crystal  symmetry  case  measured  theory  remark  result
CrPd2  P21/m  -1.2% biaxial strain parallel to (001)  -  r²SCAN  -  calculated energy gap 0.00 eV
BaAl4  I4/mmm  -  -  vdW-DF-C09  without LO-TO splitting  highest optical phonon frequency at Γ 350 cm⁻¹
Na3CrI6  P-31c  -  -  r²SCAN  -  orientationally averaged effective hole mass (harmonic average) 0.846 m0; maximum spin magnetic moment on a single atom 3.119 Bohr magnetons
ZnSnO3  R32  -  -  SevenNet-l3i5 (machine-learned potential)  -  compression modulus 151 GPa
H2AlCl5  P1  -  -  GAM  doubtful: it includes the strain energy of another functional's geometry  E_form -0.90 eV per atom
Zr4Ru8SnGe3  Pm-3m  -  -  r²SCAN  doubtful: the gap is so narrow that the bands may be crossed or inverted  calculated direct band gap 0.089 eV
Zr3NbFe2  P4/mmm  in the unit cell of Ti3NbFe2  -  r²SCAN  -  elastic modulus C33 310.9 GPa; elastic modulus C44 95.18 GPa; VRH Poisson's ratio 0.375; isotropic aggregate V_P 6.440 km s⁻¹; speed of sound (shear waves, polycrystal) 2.876 km s⁻¹; Θ_D (elastic) 397.8 K
W3Pd2  I4/mmm  +3% (110) biaxial strain, out-of-plane dimension fixed  -  HSE  -  calculated energy gap 0.00 eV
Ba2IrCuZn4  Amm2  -  -  r²SCAN  -  mass per unit volume 7.206 g/cc; mean nearest-neighbour distance 2.691 Å; cell parameter a 7.472 Å; unit-cell edge length b 4.198 Å; cell parameter along the c axis 11.63 Å; mean distance between the zinc site and the 6 closest atoms 2.639 Å
TiZnBi  I4/mmm  -  -  GGA-PBEsol  -  atomic volume 19.8 Å^3/atom
Zn3S2Te  P63mc  -  -  SevenNet-l3i5 (machine-learned potential)  without LO-TO splitting  highest optical phonon frequency at Γ 303 cm⁻¹
RbCl2  I4/mmm  +3% biaxial strain parallel to (110)  -  AM05  -  calculated energy gap 2.53 eV
Pd2In  C2/m  -  -  r²SCAN  -  cell parameter a 8.655 Å; unit-cell edge length b 4.134 Å; cell parameter along the c axis 5.671 Å; mass per unit volume 11.00 g/cc; mean nearest-neighbour distance 2.754 Å; interaxial angle β in the conventional cell 102.7 °
Ru2Co2Cu2AlGa  P4mm  -  -  r²SCAN  -  density of states within about 0.2 eV of the Fermi energy 0.715 states/eV per atom; spin polarisation of the electronic states near the Fermi level -63.48 %; maximum spin magnetic moment on a single atom 1.407 Bohr magnetons
CoReAs2  P63/mmc  -  -  DFT-LDA  -  atomic volume 14.4 Å^3/atom
Ba2Ir2Al7In  P2/m  -  -  GGA-PBEsol  doubtful  density of states within about 0.4 eV of the Fermi energy 0.335 states/eV per atom
VNi2Si  P21/m  -  -  r²SCAN  -  cell parameter a 4.905 Å; unit-cell edge length b 3.723 Å; cell parameter along the c axis 5.198 Å; mass per unit volume 7.124 g/cc; mean nearest-neighbour distance 2.339 Å; interaxial angle β in the conventional cell 105.3 °
Sc2CrAg  P4/mmm  -  -  vdW-DF-cx  -  magnetic moment per atom 0.51 μB per atom
C10H8I2N2Pt  C2/c  at p = 6 GPa  C10H8I2N2Pt (C2/c) at ambient pressure: volume = 13.24 Å³/atom (295 K, diffraction)  rVV10  -  atomic volume 10.5 Å^3/atom
Ge2Si5C  P3m1  -  -  LAK  -  density of states within about 0.2 eV of the Fermi energy 0.046 states/eV per atom
SrO6Br2  C2/c  in the unit cell of BaO6Br2  -  GGA-PBEsol  -  orientationally averaged effective hole mass (harmonic average) 2.795 m0; G_Hill 10.28 GPa; Young's modulus (Voigt–Reuss–Hill average) 25.06 GPa; VRH Poisson's ratio 0.218; isotropic aggregate V_P 2.834 km s⁻¹
BaCrO4  I41/a  at p = 10 GPa  -  DFT-LDA  -  orientationally averaged effective hole mass (harmonic average) 1.976 m0
RhAu5  C2/m  -  -  PET-OMat-S (machine-learned potential)  without LO-TO splitting  highest optical phonon frequency at Γ 167 cm⁻¹
Zr6InSi  P-6m2  -  -  GGA-PBEsol  -  atomic volume 20.4 Å^3/atom